Simulation summary

* Be<sub>3</sub>Ti [R-3m]: r²SCAN enthalpy of formation -0.2 eV per atom
* InZnMn<sub>6</sub>C<sub>2</sub> [Fm-3m]: r²SCAN enthalpy of formation -0.1 eV per atom
* NiMg<sub>7</sub>O<sub>8</sub> [P4/mmm]: r2SCAN+U enthalpy of formation -2.8 eV per atom
* AgYSb<sub>2</sub> [P4/nmm]: r²SCAN enthalpy of formation -0.7 eV per atom
* Nd2LuO4Br [P4/nbm]: GGA-PBE enthalpy of formation -3.0 eV per atom
* LiYZr2O6 [Pmn21]: r²SCAN enthalpy of formation -3.5 eV per atom
* CuBr [P63/mmc]: r2SCAN+D4 enthalpy of formation -0.3 eV per atom; vs measured: CuBr (F-43m): formation enthalpy -106 kJ/mol (at 298 K, by solution calorimetry)
* RbCuFeF7 [I4mm]: r²SCAN enthalpy of formation -2.3 eV per atom
* LaSbSiO<sub>6</sub> [P312]: r²SCAN enthalpy of formation -2.7 eV per atom
* Cu2NdSi2 [I4/mmm, #139]: r²SCAN enthalpy of formation -0.6 eV per atom
* ZrMnRh2 [Fm-3m], no spin: r²SCAN enthalpy of formation 0.0 eV per atom
* Al<sub>5</sub>Ti<sub>2</sub>Si [P-4m2]: GGA-PBE enthalpy of formation -0.4 eV per atom
* PdSeS [P3m1]: r2SCAN+rVV10 enthalpy of formation -0.3 eV per atom
* Mn<sub>3</sub>LiTe<sub>4</sub> [R-3m]: r²SCAN enthalpy of formation -0.6 eV per atom
* SnCoHf [P-62m], spin polarisation off: r²SCAN enthalpy of formation -0.3 eV per atom
* CoLi<sub>3</sub>F<sub>6</sub> [C2/m]: r2SCAN+U enthalpy of formation -2.8 eV per atom
* Co<sub>4</sub>Mn<sub>3</sub>Ge [I4/mmm]: r²SCAN enthalpy of formation -0.2 eV per atom
* Ni<sub>3</sub>Mn<sub>2</sub>Ca [P6/mmm]: r²SCAN enthalpy of formation -0.1 eV per atom
* ordered Cs<sub>0.75</sub>Rb<sub>0.25</sub>Te [Pmc2<sub>1</sub>]: r2SCAN+rVV10 enthalpy of formation -1.1 eV per atom
* PN<sub>3</sub>S<sub>2</sub>Cl<sub>2</sub>F<sub>2</sub> [P1]: r2SCAN+D4 enthalpy of formation -0.6 eV per atom
* AlB<sub>3</sub>O<sub>6</sub> [C2/c]: GGA-PBE enthalpy of formation -2.5 eV per atom
* AgMgCa [Pnma]: GGA-PBE enthalpy of formation -0.3 eV per atom
* RuMoGe [F-43m]: GGA-PBE enthalpy of formation -0.1 eV per atom
* Ni<sub>2</sub>SrP<sub>4</sub> [Fddd]: GGA-PBE enthalpy of formation -0.7 eV per atom